Calculations on Cd4Zn3Se7 (space group Imm2) with PET-OMAD-S+D3(BJ) (machine-learned potential) yield a formation energy of -0.52 eV per atom.
Calculations on NaSbP2 (space group Fd-3m) with GGA-PBE yield a volume of 46.9 Å³ per atom.
Calculations on Fe3Sb (space group Pm-3m) with SevenNet-l3i5 (machine-learned potential) yield a lowest optical phonon at the zone centre (negative if imaginary) of 61.05 cm⁻¹.
In the lab, NiF2 (P42/mnm) shows an ordered moment of 2 μB (rutile, for Ni). Calculations on rutile NiF2 (space group P42/mnm) with r²SCAN (remark: not the ground state) yield a largest spin moment on one atom of 1.724 μB.
Calculations on Sn5SbAs6 (space group Cm) with GGA-PBE yield a formation energy of 0.01 eV per atom.
Calculations on InBNP (space group R3m) with PBE+D3(BJ) yield a volume of 13.8 Å³ per atom.
Experimentally, AlN (wurtzite, P63mc) has a band gap of 6.02 eV (298 K). With GW (G₀W₀@PBE), we obtain for AlN (space group P6_3/mmc) a calculated band gap of 6.25 eV.
Calculations on AgLuS2 (space group R-3m) (cell parameters taken from KLuS2) with vdW-DF yield a hole mass (harmonic mean over directions) of 0.506 m_e.
Measurements on CeNiSn (Pnma) find a volume of 21.77 Å³/atom (diffraction). Calculations on CeNiSn (space group P6_3/mmc) with GGA-PBE yield a volume of 23.0 Å³ per atom.
With r²SCAN, we obtain for a freestanding sheet of Sn2ZrTe4Se2 a density of states within about 0.2 eV of the Fermi level of 0.255 states/eV per atom.
Experiment gives unstrained AlAs (F-43m) a smallest direct gap of 3.1 eV. With GW (G₀W₀@LDA), we obtain for zinc-blende AlAs (space group F-43m) (-2% biaxial strain in the (001) plane) a calculated smallest direct gap of 2.417 eV.
Calculations on a freestanding sheet of Ge4S2SeTe with SCAN (remark: doubtful: it relaxed to a cell whose proportions differ from the given one's by over 8%) yield an ionization energy of 4.77 eV.
Calculations on In2AlP2As (space group P3m1) with LDA yield a calculated smallest direct gap of 0.454 eV.
With r²SCAN+D3(BJ), we obtain for In8TeSSe6 (space group Cm) (+0.8% biaxial strain in the (100) plane) an electron effective mass of 0.12 electron masses.
When unstrained Cu2O (cuprite, Pn-3m) is measured, the band gap is 2.1 eV. Calculations on cuprite Cu2O (under +4.5% shear between [001] and [110]) with GW (G₀W₀@PBEsol) yield a calculated band gap of 1.22 eV.
With PBE+D3(BJ), we obtain for W3MoS4Se4 (space group Pm) (+0.75% uniaxial strain along [010]) a hole mass (harmonic mean over directions) of 0.760 m_e, an energy relative to the unstrained cell of 0.627 meV/atom and a uniaxial stress, positive in tension of 1.526 GPa.
In experiments on DyNiSb (F-43m), the volume is 20.92 Å³/atom (diffraction). Calculations on half-Heusler DyNiSb with GGA-PBEsol yield a volume of 20.5 Å³ per atom.
With GGA-PBE, we obtain for Pb5STe4 (space group I4/mmm) a lattice constant a of 4.583 Å, a lattice constant c of 32.27 Å, a density of 7.734 g/cm³, a mean distance to the nearest neighbour of 3.154 Å, a shortest distance from Pb to its first shell of neighbours of 2.981 Å and a longest distance from Pb to its first shell of neighbours of 3.386 Å.
Measurements on La5Si3 (I4/mcm) find a volume of 28.05 Å³/atom (diffraction). Calculations on La5Si3 (space group I4/mcm) with GGA-PBEsol yield a volume of 26.7 Å³ per atom.
With PBE+D3(BJ), we obtain for Al2NP (space group P-6m2) a lattice constant a of 3.604 Å, a lattice constant c of 6.839 Å, a density of 2.136 g/cm³ and a mean distance to the nearest neighbour of 2.081 Å.
With r²SCAN+D3(BJ), we obtain for In3GaTeSe3 (space group Pm) (-0.75% biaxial strain in the (001) plane) an electron effective mass of 0.13 electron masses.
With PW91, we obtain for a sheet of AlBN2 a calculated smallest direct gap of 3.352 eV.
With GGA-PBEsol, we obtain for SnGeO4 (space group Cmmm) ((001) in-plane biaxial strain of +0.75%) a lattice constant a of 6.499 Å, a lattice constant b of 6.611 Å, a lattice constant c of 3.045 Å, a density of 6.482 g/cm³, a mean distance to the nearest neighbour of 1.936 Å and a shortest distance from O to its first shell of neighbours of 1.898 Å.
Calculations on SrTi2B2O7 (space group R32) (uniaxial ε_[11-20] = +3%, ε⊥ = 0) with GGA-PBEsol yield a magnetic moment of 0.17 μB per atom.